Simulation summary

compound	space group	case	method	remark	result	measured
KY2AgS4	R3m	element: Ag, temperature: 600, vacancies: 0	PET-MAD, by classical dynamics	-	log₁₀ D_tr of Ag in the defect-free crystal at 600 K (uMLIP-MD, value or upper bound) -4.77 cm²/s; decimal logarithm of the perfect-crystal silver-ion conductivity at 600 K (universal-potential molecular dynamics, estimate or upper limit) -0.31 S/cm; universal-potential MD activation energy Q for silver diffusion in the ideal crystal 0.15 eV	-
rubidium sodium molybdenum oxide RbNaMoO4	I-4	-	G0W0 from r²SCAN (with r²SCAN's spin-orbit coupling added)	-	calculated minimum direct band gap (G0W0+SOC) 7.87 eV; calculated G0W0+SOC direct–fundamental gap difference 0.11 eV	-
SnS, doped with 10^20.4 cm⁻³ Na, grown at 700 °C with anion share 1 and 10^−2.5 bar of hydrogen, annealed at 275 °C	-	-	VASP (PBEsol with hybrid band edges)	hydrogen from H2 or its compound with the anion, whichever gives it the lower chemical potential; in holes, at the solubility limit	log₁₀(doping limit/cm⁻³) 20.55	-
LiLa2Rh3 intermetallic	R-3m	-	r2SCAN	-	enthalpy of formation -0.60 eV atom⁻¹	-
NiRhSb2Te2	P-1	-	PBEsol	-	atomic volume 22.1 Å³/atom	-
InF3	R-3c	-	HSE06	-	calculated minimum direct band gap 6.51 eV	band gap 8.2 eV
La	Im-3m	no spin	r2SCAN	-	crystallographic density D_x 6.02 g/cc; atomisation energy per atom 3.81 eV atom⁻¹; total DOS at the Fermi energy 3.514 per eV per atom	La (P63/mmc): cohesive energy 4.491 eV per atom; La (bcc, Im-3m): density 5.97 g/cm³
Be2Al3As3I4	C222_1	-	r²SCAN+rVV10	-	calculated energy gap 2.27 eV	-
LiAlGeO4	Imma	(001)-oriented surface	r2SCAN	-	E_surf 1.42 J/m²	-
hafnium niobium sulfide HfNbS	P4/nmm	-	r²SCAN+rVV10	-	atomic volume 17.9 Å³/atom	-
potassium beryllium phosphide K4BeP2	R-3m	(0001)-oriented surface	r²SCAN+rVV10	-	ionization potential 2.44 eV	-
barium gallium fluoride BaGaF5	P2_12_12_1	-	r2SCAN	-	atomic volume 13.9 Å³/atom	volume 14.02 Å³/atom (diffraction)
half-Heusler ZrIrAs	F-43m	-	r²SCAN with spin-orbit coupling	-	electronic band gap E_g at the r²SCAN+SOC level 0.54 eV	-
CsZnScTe3	Cmcm	-	the study of doping limits (r²SCAN+rVV10, against HSE06's band edges)	-	VBM-referenced Fermi energy at the hole-doping limit -0.68 eV; n-type doping limit below the CBM 0.27 eV	-
zirconium aluminum carbide Zr5Al2C3	R-3m	-	r2SCAN	-	crystallographic density D_x 5.48 g/cc; formation energy with respect to competing phases 30 meV/atom; atomisation energy per atom 6.66 eV atom⁻¹; total DOS at the Fermi energy 0.26 per eV per atom	-
A-type Pr2O3	P-3m1	-	r2SCAN	-	enthalpy of formation -3.58 eV atom⁻¹	formation enthalpy -1820 kJ/mol (A-type (hexagonal), 298.15 K)
2H-BP with a thickness of 10 µm and a doping density of 1 × 10¹⁶ cm⁻³	-	-	VASP (mBJ)	-	reverse breakdown voltage V_BR 323 V; E_crit 1.14 MV/cm; E-field for an electron avalanche coefficient of 10⁴ cm⁻¹ 1.18 MV/cm	-
CaLaAgSi2	Cmcm	-	r2SCAN	-	crystallographic density D_x 4.83 g/cc; formation energy with respect to competing phases 45 meV/atom; atomisation energy per atom 4.24 eV atom⁻¹; total DOS at the Fermi energy 0.44 per eV per atom	-
Ti2CF2	R-3m	-	rev-vdW-DF2	-	magnetic moment 0.00 Bohr magnetons per atom	-
ZrO2: monoclinic ZrO2 with 1 Nb added, and 2 O and 1 Zr removed, in charge state +2, structure 4906ee	-	-	our DFT code (PBEsol)	-	relative energy (starting structure = 0) -0.13 eV	-
silver scandium tin sulfide AgScSn2S6	C2/m	-	PBEsol	-	magnetic moment 0.00 Bohr magnetons per atom	-
fcc Pb	-	(100)-oriented surface	PBE	-	work function Φ 3.79 eV	work function 4.01 eV ((100) face)
ErFe2Si2	I4/mmm	-	r2SCAN	-	enthalpy of formation -0.58 eV atom⁻¹	-
TiIr	P4/mmm	-	r2SCAN	-	atomic volume 14.9 Å³/atom	volume 14.74 Å³/atom (diffraction)
rhodium gallium germanide Rh3Ga3Ge4	R-3m	-	r2SCAN	-	magnetic moment 0.00 Bohr magnetons per atom	-
zirconium silicide ZrSi3	Cmcm	NM calculation	r2SCAN	-	enthalpy of formation -0.31 eV atom⁻¹	-
lanthanum zirconium antimonide LaZrSb	P4/nmm	(001)-oriented surface	PBE	-	work function Φ 2.15 eV	-
trigonal YOF	-	-	r²SCAN+rVV10	-	atomic volume 13.0 Å³/atom	volume 13.10 Å³/atom (diffraction)
O-bridged dimer of Cl-terminated Si (left) and OCH3-terminated Si(O) (right)	-	-	PBE	-	strain and steric energy 0.58 eV per dimer; ionization energy E_I 4.50 eV	-
half-Heusler NbIrGe	-	-	r2SCAN	-	crystallographic density D_x 11.08 g/cc; atomisation energy per atom 6.54 eV atom⁻¹	-
RaCeN2	P4/nmm	-	r2SCAN	-	atomic volume 21.6 Å³/atom	-
cubic ZrOS	-	-	r2SCAN	-	shear modulus 58 GPa; E 154 GPa	-